Computed values

| Compound | Space group | Case | Functional | Calculated electronic band gap [eV] | observed |
|---|---|---|---|---|---|
| ordered In$_{0.5}$Ga$_{0.5}$N (11-20) | R3m, rhombohedral | t$_{film}$ = 6.8 Å | HSE06@PBE | 1.7 | In0.5Ga0.5N (alloy, wurtzite, P63mc): band gap = 1.75 eV (film, 295 K, optical absorption) |
| AgCu$_2$ (10-10) | P-3m1, trigonal | t$_{film}$ = 7.0 Å | LDA | 0.0 | - |
| Li$_2$MgC$_2$O$_6$ | R-3, rhombohedral | - | r2SCAN | 5.2 | - |
| SiC | - | sheet | GFN1-xTB (tight binding) | 3.3 | - |
| ordered Si$_{1.5}$Ge$_{0.5}$C (010) | Cc, monoclinic | t$_{film}$ = 5.1 Å | MS2 | 0.0 | - |
| B1 LaSb (110) | - | t$_{film}$ = 11.4 Å | PBE | 0.0 | bulk LaSb (NaCl type, Fm-3m): band gap = 0 eV (a metal, no gap) |
| gamma-GaSe | R3m, rhombohedral | - | PBE+D3(BJ) | 0.8 | band gap = 2.0 eV |
| Al2Cu | P-3m1 | (10-10) surface, 7.4 Å film | PBE | 0.0 | bulk Al2Cu (Al2Cu type, I4/mcm): band gap = 0 eV (a metal, no gap) |
| seifertite (SiO$_2$) | Pbcn, orthorhombic | - | PBE0@PBE | 8.4 | SiO2 (phase not stated): band gap = 9.0 eV (indirect) |
| LiAg$_2$Ga (110) | Fm-3m, cubic | t$_{film}$ = 9.0 Å | revPBE | 0.0 | - |
| MgZn3O4 | Pm | - | HSE06@PBE | 3.1 | MgZn3O4 (alloy, P63mc): band gap = 3.83 eV (film, optical absorption) |
| hexagonal ZnS (10-10) | - | t$_{film}$ = 16.4 Å | PBE+D3 | 2.3 | bulk ZnS (2H, P63mc): band gap = 3.91 eV (2 K, gap at Gamma) |
| ordered Zr$_{0.5}$Ti$_{0.5}$Si$_2$ (001) | P2/c, monoclinic | t$_{film}$ = 8.5 Å | PBEsol | 0.0 | - |
| Ge$_3$SnSi$_2$N$_8$ | Pm, monoclinic | - | PBEsol | 2.2 | - |
| Ti$_3$Sn (111) | Pm-3m, cubic | t$_{film}$ = 7.2 Å | PBE | 0.0 | - |
| cubic perovskite SrTiO$_3$ | - | - | PBEsol | 1.9 | band gap = 3.3 eV (cubic perovskite, indirect, approximate) |